Computed values

## MnPt$_5$P [P4/mmm, tetragonal], neutral N interstitial (N$_\text{i}$), 28 atoms per supercell
WC results
near-Fermi-level density of states (DOS, window half-width ≈ 0.4 eV): 0.416 states/eV per atom
spin polarisation near the Fermi level: 15.68 %
total spin moment m$_s$ of the cell: 17.63 Bohr magnetons
maximum atom-resolved spin moment: 4.080 Bohr magnetons

## InGa$_2$AlP$_4$ [P3m1, trigonal], (11$\bar{2}$0) slab, t$_{film}$ = 7.8 Å
HSE06 results
mean nearest-neighbor separation: 2.351 Å
slab thickness between the outermost nuclei: 6.713 Å
minimum distance between any two atoms: 2.294 Å

## CuInTe2 [Fdd2]
SevenNet-l3i5 (machine-learned potential) results
atomic volume: 31 Å³/atom
expt.: CuInTe2 (I-42d): volume 29.33 Å³/atom (diffraction)

## HfZr4N5 [I4/mmm]
LDA results
near-Fermi-level density of states (DOS, window half-width ≈ 0.4 eV): 0.323 states/eV per atom

## HfCoNiSi$_3$ [R3m, rhombohedral], Pt on the Ni site (Pt$_\text{Ni}$), substituted fraction x = 1/4
AM05 results
remark: doubtful: the average over energy may be far from the value at the Fermi level itself, and can even change the other way
near-Fermi-level density of states (DOS, window half-width ≈ 0.4 eV): 0.405 states/eV per atom

## MgCd$_7$Te$_8$ [Fmm2, orthorhombic], As on the Te site (As$_\text{Te}$) (site 1 of 4), substituted fraction x = 1/24
MACE-MPA-0 (machine-learned potential) results
substitutional energy: 0.8 eV

## In$_3$Ga$_4$AsSb$_6$ [Cm, monoclinic], S on the Sb site (S$_\text{Sb}$) (site 1 of 6), substituted fraction x = 1/18
LDA results
remark: doubtful: it includes the strain energy of another functional's geometry
substitutional energy: -0.8 eV

## RbKFe$_2$Se$_4$ [C2, monoclinic]
PBEsol results
maximum atom-resolved spin moment: 2.721 Bohr magnetons

## WFePd$_6$ [P4/mmm, tetragonal], Mn on the Fe site (Mn$_\text{Fe}$), substituted fraction x = 1/4
PBEsol results
substitutional energy: -0.7 eV

## TiRu$_2$Ge, thin film exposing the (110) face, around 8 Å in thickness
optB86b-vdW results
WF: 4.5 eV

## Fe$_6$Co [R$\bar{3}$m, rhombohedral], (0001) slab, t$_{film}$ = 5.7 Å
PBEsol results
surface energy: 3.2 J m⁻²

## Zr4CoPd [P4/mcc], (110) surface, 9.1 Å film
HSE06 results
near-Fermi-level density of states (DOS, window half-width ≈ 0.2 eV): 0.729 states/eV per atom